Calculated properties

| Compound | Symmetry | Case | experimental value | Method | Remark | Result |
|---|---|---|---|---|---|---|
| R-Nb₂O₅ | - | - | volume = 14.64 Å³/atom (diffraction) | MACE-MPA-0+D3(BJ) (machine-learned potential) | - | cell volume per atom 14 Å³/atom |
| ordered CoCl₀.₅I₂.₅ | Amm2 | - | - | r²SCAN+rVV10 | - | computed band gap 0.6 eV |
| NaAs₃O₄I₂ | Amm2 | - | - | DFT-r2SCAN | - | electron band mass 0.32 m0 |
| RbPbCl3 | R-3c | - | - | DFT-HSE06 | - | computed band gap 3.3 eV |
| Al₆Se₅S | P3m1 | at 1 GPa | - | PBEsol+D3(BJ) | - | electron band mass 0.44 m0 |
| Bi₂YInO₆ | Pc | +2.4% biaxial strain in the (001) plane | - | PET-OMat-S (machine-learned potential) | - | cell volume per atom 15 Å³/atom |
| WCo₅ | Cmmm | +2.4% biaxial strain in the (001) plane | - | v2-sregTM | - | density of electronic states g(E) within roughly 0.2 eV on either side of the Fermi level 0.978 states/eV per atom; electron spin polarization in an energy window around E_F -49.48 %; largest local magnetic moment (spin contribution) 1.460 μ_B |
| Pb3Sn2Se2Te3 | C2/m | - | - | DFT-r2SCAN | - | bulk elastic modulus 46 GPa |
| IrPtGe₂Si₂ | R3̄m | +2.4% biaxial strain in the (0001) plane | - | MACE-MPA-0 (machine-learned potential) | - | ΔE vs. the undeformed cell 9.604 meV per atom; average in-plane stress (tensile positive) 3.838 GPa |
| Nb₂CrMn₃Ni₆ | C2/m | - | - | DFT (LDA) | doubtful | net magnetization 0.4 μ_B/atom |
| MgTiCl6 | P3 | - | - | HISS | - | orientationally averaged effective hole mass (harmonic average) 1.972 m0 |
| Tl2PdSe2 | Immm | - | - | AM05 | - | density of electronic states g(E) within roughly 0.2 eV on either side of the Fermi level 0.161 states/eV per atom |
| B3 MgSe | - | +1.12% shear strain between [001] and [110] | - | DFT-PBEsol | - | orientationally averaged effective hole mass (harmonic average) 0.493 m0; ΔE vs. the undeformed cell 0.234 meV per atom; shearing stress (τ) 0.252 GPa |
| PtAuAg10 | Cm | +1.6% uniaxial strain along [010] | - | DFT-PBEsol | - | computed band gap 0.0 eV |
| LuBiO₂ | R3̄m | - | - | vdW-DF-C09 | - | formation enthalpy -2.6 eV per atom |
| CuSiNS | R3m | - | - | DFT-PBEsol | - | computed band gap 0.0 eV |